DFT results

1. orthorhombic lead carbodiimide (PbCN2) (space group No. 62): QSGW with the vertex band gap by QSGW with the vertex 3.41 eV, least direct gap by QSGW with the vertex 3.82 eV
2. chalcopyrite CuGaTe2 (space group I-42d): QSGW with the vertex band gap by QSGW with the vertex 1.68 eV, least direct gap by QSGW with the vertex 1.68 eV [lab value: band gap = 1.2 eV (chalcopyrite, 300 K), band gap = 1.24 eV (chalcopyrite)]
3. triclinic K2N2O5 (space group No. 1): QSGW with the vertex band gap by QSGW with the vertex 7.85 eV, least direct gap by QSGW with the vertex 7.89 eV
4. Mg3BN3 (space group P4/mmm): QSGW with the vertex band gap by QSGW with the vertex 2.32 eV, least direct gap by QSGW with the vertex 2.55 eV
5. chalcopyrite lithium gallium ditelluride: QSGW with the vertex band gap by QSGW with the vertex 3.08 eV, least direct gap by QSGW with the vertex 3.16 eV [lab value: band gap = 2.41 eV, band gap = 2.31 eV (chalcopyrite)]
6. rhombohedral ordered ZnSe0.25S0.75 (space group No. 160): QSGW with the vertex band gap by QSGW with the vertex 3.45 eV, least direct gap by QSGW with the vertex 3.45 eV
7. YAlN2 (space group Pmc21): QSGW with the vertex band gap by QSGW with the vertex 3.37 eV, least direct gap by QSGW with the vertex 3.96 eV
8. orthorhombic disilicon dinitride oxide (Si2ON2) (space group No. 36): QSGW with the vertex band gap by QSGW with the vertex 8.07 eV, least direct gap by QSGW with the vertex 8.07 eV
9. MgHg2Se3 (space group Imm2): QSGW with the vertex band gap by QSGW with the vertex 1.32 eV, least direct gap by QSGW with the vertex 1.32 eV
10. behierite (tantalum orthoborate): QSGW with the vertex band gap by QSGW with the vertex 6.38 eV, least direct gap by QSGW with the vertex 6.43 eV
11. monoclinic O8Ta2Zn3 (space group No. 15): QSGW with the vertex band gap by QSGW with the vertex 6.78 eV, least direct gap by QSGW with the vertex 6.84 eV [lab value: band gap = 4.5 eV (powder, UV-Vis diffuse reflectance)]
12. KZnInSe3 (space group Cmcm): QSGW with the vertex band gap by QSGW with the vertex 2.33 eV, least direct gap by QSGW with the vertex 2.45 eV
13. orthorhombic CdGeIn2N4 (space group No. 31): QSGW with the vertex band gap by QSGW with the vertex 1.86 eV, least direct gap by QSGW with the vertex 1.86 eV
14. monoclinic As4Ga2Sr3 (space group No. 15): QSGW with the vertex band gap by QSGW with the vertex 1.76 eV, least direct gap by QSGW with the vertex 1.86 eV
15. zinc-blende magnesium telluride: QSGW with the vertex band gap by QSGW with the vertex 4.12 eV, least direct gap by QSGW with the vertex 4.12 eV [lab value: band gap = 3.4 eV (zincblende, direct, low temperature), band gap = 3.5 eV (quoted in the Experimental column of Table 1)]
16. wurtzite-derived magnesium germanium nitride: QSGW with the vertex band gap by QSGW with the vertex 5.18 eV, least direct gap by QSGW with the vertex 5.18 eV [lab value: MgGeN2 (Pna21): band gap = 4.28 eV (film, optical transmittance)]